Simulation summary

Compound; Symmetry; System; Theory; Remark; Formation energy [eV/atom]; experiment
β-silicon nitride; -; -; DFT (r2SCAN); doubtful: it includes the strain energy of another functional's geometry; -1.3; formation enthalpy = -828 kJ/mol (powder, 298.15 K, fluorine combustion calorimetry)
La₂Be₃As₃P; #38; -; DFT (PBEsol); doubtful: it includes the strain energy of another functional's geometry; -0.5; -
Zn₃Al; #194; -; SevenNet-0 (machine-learned potential); -; 0.0; -
Hf4Te3Se5; -; sheet; DFT-LDA; doubtful: it includes the strain energy of another functional's geometry; -1.0; -
1T-TaS2; P-3m1; sheet, 1 layer; MACE-MPA-0 (machine-learned potential); doubtful: it includes the strain energy of another functional's geometry; -1.0; -
Tl₃NSe₂S; #8; -; DFT (PBE); -; 0.1; -
Ag₅Li₂; #12; -; DFT (PBE); -; -0.1; -
Mo₂WTaSe₈; -; two-dimensional crystal; rVV10; doubtful: it includes the strain energy of another functional's geometry; -0.4; -
NbCuCs₂Se₄; #70; -; MACE-MPA-0 (machine-learned potential); -; -1.0; -
La2Zn6SnGe2; Amm2; -; LAK; doubtful: it includes the strain energy of another functional's geometry; -0.4; -
NbSeTe; #164; -; DFT (r2SCAN); doubtful: it includes the strain energy of another functional's geometry; -0.7; -
NiIrCoRuSi₈; #10; -; DFT (PBE); -; -0.4; -